{"formula": "W2Ta", "sg": "Cmmm", "xc": "HSEsol", "electronic density of states near the Fermi level (within about 0.2 eV) [states/eV per atom]": 0.366}
{"formula": "IrNi", "sg": "P4/mmm", "xc": "HSE06 hybrid DFT", "electronic density of states near the Fermi level (within about 0.2 eV) [states/eV per atom]": 0.641, "mean Fermi speed [10⁵ m/s]": 7.037}
{"formula": "La2SeO5", "sg": "Aem2", "case": "at 8 GPa", "xc": "r2SCAN meta-GGA", "min. optical phonon freq. at Γ (imag. as negative) [cm⁻¹]": 57.23, "relative permittivity εr (electronic contribution, averaged over directions)": 3.980, "long-wavelength index of refraction (isotropic average)": 1.995}
{"formula": "CaPbCdO2Cl2", "sg": "Cm", "xc": "DFT (PBEsol)", "atomic volume [Å³/atom]": 20}
{"formula": "Mg3Zn3S4Se2", "sg": "P3m1", "xc": "HSEsol", "calculated energy gap [eV]": 2.7}
{"formula": "TaPd2", "sg": "Immm", "case": "+1.2% biaxial strain in the (001) plane", "xc": "optPBE-vdW", "mean Fermi speed [10⁵ m/s]": 4.950, "E(ε) − E(0) [meV per atom]": 4.797, "mean in-plane stress σ∥ (positive = tensile) [GPa]": 4.027}
{"formula": "K2CdGeSe4", "sg": "I-42m", "xc": "MGGAC", "hole conductivity effective mass (directional harmonic mean) [m_0]": 1.022}
{"formula": "K2CaSnGeS4", "sg": "Cm", "xc": "r2SCAN meta-GGA", "Debye temperature from elastic constants [K]": 223.8}
{"formula": "beta-BeO", "case": "+3% biaxial strain in the (110) plane", "lab value": "unstrained BeO (P42/mnm): volume = 6.97 Å³/atom (diffraction)", "xc": "r2SCAN+D3(BJ)", "atomic volume [Å³/atom]": 7}
{"formula": "Au2CdGeSeSTe2", "sg": "Cm", "xc": "HSEsol", "calculated energy gap [eV]": 0.5}
{"formula": "Cs2Mg2Si2O7", "sg": "P-31m", "xc": "DFT (PBEsol)", "atomic volume [Å³/atom]": 13}
{"formula": "Ba2ScZrO6", "sg": "Fm-3m", "xc": "DFT (PBEsol)", "electronic density of states near the Fermi level (within about 0.2 eV) [states/eV per atom]": 0.722}